Simulation summary

At the r²SCAN+U level, Ca3MoO6 [R3] shows a K$_0$ of 116 GPa. According to r²SCAN, interstitial H in Ni4Cu2Be3Si3 [I4/mmm] has a binding energy (BE) of one additional H atom of -1.36 eV, a relaxation volume of one H interstitial of 3.8 Å³ and a net spin moment change of the simulation cell after inserting one hydrogen atom of 0.00 Bohr magnetons. According to r²SCAN, CoMn$_3$As$_3$ [Pnma] has a site magnetic moment (max.) of 3.79 Bohr magnetons, a magnetic polarization J of 1.28 T, a magnitude of the spin polarization at the Fermi level of 4 % and an energy gain of the FM state over the most stable alternative spin configuration of 53 meV per magnetic atom. According to r²SCAN, Pd$_2$MgNa$_2$ [I4/mmm] has a shear modulus μ of 13 GPa and a Young's modulus E of 34 GPa. At the r²SCAN+rVV10 level, the (010) surface of NiCaSr [Cmcm] (spin polarization neglected) shows a work function Φ of 2.66 eV. According to r²SCAN+rVV10, K$_2$S [P$\bar{6}$2m] has a ΔH$_f$ of -1.26 eV per atom. Experiment gives K2S (Fm-3m) a formation enthalpy of -380.6 kJ/mol (powder, 298.15 K, National Bureau of Standards selected value from evaluated thermochemical measurements). At the r²SCAN level, the (0001) surface of Ti$_6$Hf$_3$AgS$_{18}$ [P$\bar{3}$m1] shows a surface energy of 0.12 J/m2. According to r²SCAN, Ag4PbMg7Ga4Se16 [P-4] has an ε$_∞$ (r2SCAN) of 5.83. According to r²SCAN+rVV10, B$_4$AsP$_3$ [P3m1] has a net spin moment of 0.00 Bohr magnetons per atom. At the r²SCAN+rVV10 level, Zr$_7$Se$_{12}$S$_2$ [P$\bar{3}$] shows a theoretical density of 5.18 g/cm³, an energy above the convex hull of competing phases of 53 meV/atom and a cohesion energy of 5.36 eV per atom. According to r²SCAN+U, La4MgFe2O12 [R-3] has a net spin moment of 0.00 Bohr magnetons per atom. According to HSE06, AuCu$_{11}$Sr$_3$RbO$_{16}$ [Imm2] (remark: the magnetic order is undecided) has a net spin moment of 0.03 Bohr magnetons per atom. At the r²SCAN level, Ti$_3$N [P6$_3$/mmc] shows a net spin moment of 0.00 Bohr magnetons per atom. At the r²SCAN level, Cr3Nb9S16 [C2/m] shows an atomic volume of 17.5 Å3/atom. At the r²SCAN+rVV10 level, the (10$\bar{1}$) surface of Bi$_2$Sr$_9$Te$_6$ [P2$_1$/c] shows a surface energy of 0.48 J/m2. According to r²SCAN, MgPt$_2$O$_6$H$_2$ [P6$_3$/m] has a ΔH$_f$ of -1.15 eV per atom. At the r²SCAN level, TiHf$_3$C$_4$ [Pm$\bar{3}$m] shows a K$_0$ of 245 GPa. At the r²SCAN level, MgAlSi10BO24 [P1] shows a K$_0$ of 49 GPa. According to r²SCAN, Ti$_2$Na$_2$As$_2$O [I4/mmm] has a surface energy of the most stable facet and termination of 0.28 J/m2. At the r²SCAN level, Cr$_2$Sc$_2$Ba$_3$As$_2$O$_5$ [I4/mmm] shows a net spin moment of 0.00 Bohr magnetons per atom. According to r²SCAN, the (010) surface of Hf$_6$Ge$_{11}$ [P1] has a surface energy of 1.49 J/m2. According to r²SCAN+rVV10, TlMo3Te3 [P63/m] has a theoretical density of 8.04 g/cm³, an energy above the convex hull of competing phases of -83 meV/atom and a cohesion energy of 4.32 eV per atom. According to r²SCAN, Sc$_3$LiO$_4$ [I4/mmm] has a shear modulus μ of 121 GPa and a Young's modulus E of 295 GPa. According to r²SCAN, the (011) surface of Ta$_4$IrIn$_3$Bi$_7$TlO$_{28}$ [P1] (remark: may be polar) has a surface energy of 0.83 J/m2.